DFT results

* Cs2NaMnH6 (space group P-3m1), -3% biaxial strain in the (0001) plane: PBEsol V/N 17 Å^3/atom
* ordered Sn$_{0.5}$Ge$_{0.5}$O (space group Pc), +1% equibiaxial strain in (010): r²SCAN+rVV10 V/N 17 Å^3/atom
* B11 TiAg (space group P4/nmm), +1.6% uniaxial strain along [110]: PET-OMAD-S (machine-learned potential) V/N 17 Å^3/atom [experiment: unstrained TiAg (P4/mmm): volume = 17.17 Å³/atom (diffraction)]
* Ti$_{4}$MnAu$_{3}$ (space group P4/mmm): r²SCAN V/N 16 Å^3/atom
* TaV3Co4Ge4 (space group Pm): HSE06 V/N 13 Å^3/atom
* HfSTe (space group R$\bar{3}$m), under 2 GPa: rev-vdW-DF2 V/N 25 Å^3/atom
* ScSiGeTaO$_{8}$ (space group I$\bar{4}$m2), +0.8% equibiaxial strain in (001): PBEsol V/N 11 Å^3/atom
* Sc4Hf2TlIn (space group P4/mmm), +1.5% biaxial strain in the (001) plane: HSE12s V/N 23 Å^3/atom